compound; symmetry; case; functional; remark; result; expt.
germanium monosulfide; P213; -; r2SCAN+rVV10; without LO-TO splitting; maximum zone-center phonon frequency (no LO-TO splitting) 288 cm⁻¹; -
SrSnGe; Cmcm; -; DFT-r2SCAN; -; formation energy from the elements -0.4 eV atom⁻¹; -
OsGa3; P42/mnm; -; DFT-r2SCAN; -; formation energy from the elements -0.3 eV atom⁻¹; formation enthalpy = -110 kJ/mol (298 K, direct synthesis calorimetry)
InAlO3; R-3; -; DFT-r2SCAN; -; formation energy from the elements -2.5 eV atom⁻¹; -
CaMn2As2; P-3m1; -; DFT-r2SCAN; -; formation energy from the elements -0.9 eV atom⁻¹; -
AlBiPo; R-3m; -; DFT-HSE06; -; calculated energy band gap 0.0 eV; -
K2MgBeF6; Fm-3m; -; r2SCAN, of the electrons alone, at long wavelengths; -; "optical index n 1.463; refractive index anisotropy (Δn) 0.000"; -
Cu4ZrTe4; P-43m; -; r2SCAN+rVV10; -; "electron density-of-states effective mass 2.96 m0; electron effective mass in the lightest direction 1.01 m0; electron effective mass in the heaviest direction 1.01 m0; energy separation to the next conduction band at the CBM 0.27 eV; DOS effective mass md* for holes 5.88 m0; minimum eigenvalue of the hole effective-mass tensor 1.21 m0"; -
Ca2N; Fd-3m; -; DFT-r2SCAN; -; "mass density 2.26 g/cc; ΔE vs. competing phases 17 meV per atom; cohesive energy per atom 3.87 eV atom⁻¹; DOS(EF) 0.06 per eV per atom"; -
Rb3PdF5; P4/mbm; -; DFT-r2SCAN; -; volume 20 A^3/atom; -
NaGaAl; P4/nmm; -; DFT-PBEsol; -; "phonon-limited resistivity along the most conductive direction at 300 K 13.15 micro-ohm cm; resistivity anisotropy ρ_max/ρ_min 3.84; resistivity due to phonon scattering at 77 K, calculated with Ziman's formula 2.87 micro-ohm cm; phonon-limited TCR at 300 K 0.36 % per K; Drude relaxation time at 300 K 10.6 fs; Drude plasma frequency ωp from PBEsol 5.15 eV"; -
Li2Mg3As3; I-4m2; -; DFT-r2SCAN; -; volume 22 A^3/atom; -
Ta3Mo2Rh3Si4; Pm; -; DFT-r2SCAN; -; formation energy from the elements -0.7 eV atom⁻¹; -
GaPSeS3; P1; -; r2SCAN+rVV10; -; calculated energy band gap 2.3 eV; -
GaNbCl6; R-3; -; r2SCAN+D4; -; magnetization M 0.0 μB per atom; -
CaZnGe; P63/mmc; -; DFT-r2SCAN; -; volume 22 A^3/atom; -
ZrSiTe; P4/nmm; -; DFT-PBEsol; -; electrical resistivity at 300 K 22 micro-ohm cm; -
Be2PdS3; P42/mmc; -; DFT-r2SCAN; -; "mass density 3.85 g/cc; ΔE vs. competing phases 22 meV per atom; cohesive energy per atom 4.38 eV atom⁻¹"; -
K2Ta2WO9; P31m; temperature: 800; PET-MAD corrected by r2SCAN, by classical dynamics; -; mean linear thermal expansion coefficient from 300 to 800 K by molecular dynamics with a DFT-corrected potential 6.7 10⁻⁶/K; -
Cs2AuSn2; C2/c; -; r2SCAN, from the optical spectrum; -; plasma frequency ωp of the free electrons 1.92 eV; -
Gd2NF3; P-4m2; -; harmonic phonons (r2SCAN, with PBEsol's Born charges); -; "softest optical mode frequency at the Γ point (r2SCAN, negative for an unstable mode) 99 cm⁻¹; highest Γ-point phonon frequency without LO-TO splitting (r2SCAN) 552 cm⁻¹; lowest r2SCAN phonon frequency at zone-boundary points q = G/2 (negative if imaginary) 53 cm⁻¹; largest imaginary phonon frequency (r2SCAN, given as negative, 0 if none) 0 cm⁻¹; highest frequency in the r²SCAN phonon dispersion 584 cm⁻¹; mean phonon wavenumber at the r²SCAN level 262 cm⁻¹"; -
ordered Cr2Se1.5S1.5; R3; -; DFT-r2SCAN; -; volume 19 A^3/atom; -
HfGeTe4; Pmn21; -; DFT-r2SCAN; -; effective mass of electrons 0.54 m0; -
ordered PdGa0.5Al0.5; Fm-3m; -; DFT-PBEsol; -; formation energy from the elements -0.7 eV atom⁻¹; -
calcium titanium oxide; R3c; -; DFT-r2SCAN; -; energy liberated by reaction with solid H2O 0.00 eV per molecule; -
scandium molybdate; Ia-3d; -; DFT-r2SCAN; -; volume 17 A^3/atom; -
BaGe6; Cmcm; -; r2SCAN, for the best-conducting or the mean polarisation; above a zero of ε1 at 1.51 eV that is too damped to count; lowest plasmon resonance energy (max-conductivity or avg. polarization) 12.96 eV; -
TlBiP2S6; P21; -; r2SCAN+rVV10; -; magnetization M 0.0 μB per atom; -
CuZn4PS3; R3m; -; DFT-r2SCAN; -; volume 19 A^3/atom; -
CsPt2Se3; R-3m; -; r2SCAN+rVV10; -; "mass density 7.55 g/cc; ΔE vs. competing phases -33 meV per atom; cohesive energy per atom 4.28 eV atom⁻¹"; -
Y2Cu2SnSi; P3m1; -; DFT-r2SCAN; -; magnetization M 0.0 μB per atom; -
clinopyroxene CaZnGe2O6; C2/c; -; a calculation of effective masses (r2SCAN on HSE06's structure, without spin-orbit coupling); -; "minimum eigenvalue of the hole effective-mass tensor 2.58 m0; mh* along the heaviest direction 9.03 m0; splitting between the top two valence bands at the VBM 0.09 eV; smallest splitting between the lowest and next conduction bands near the conduction band minimum 2.26 eV; closest approach in energy of the top valence band to the next lower band around the VBM 0.00 eV; absolute CBM offset between spin channels 0.00 eV"; -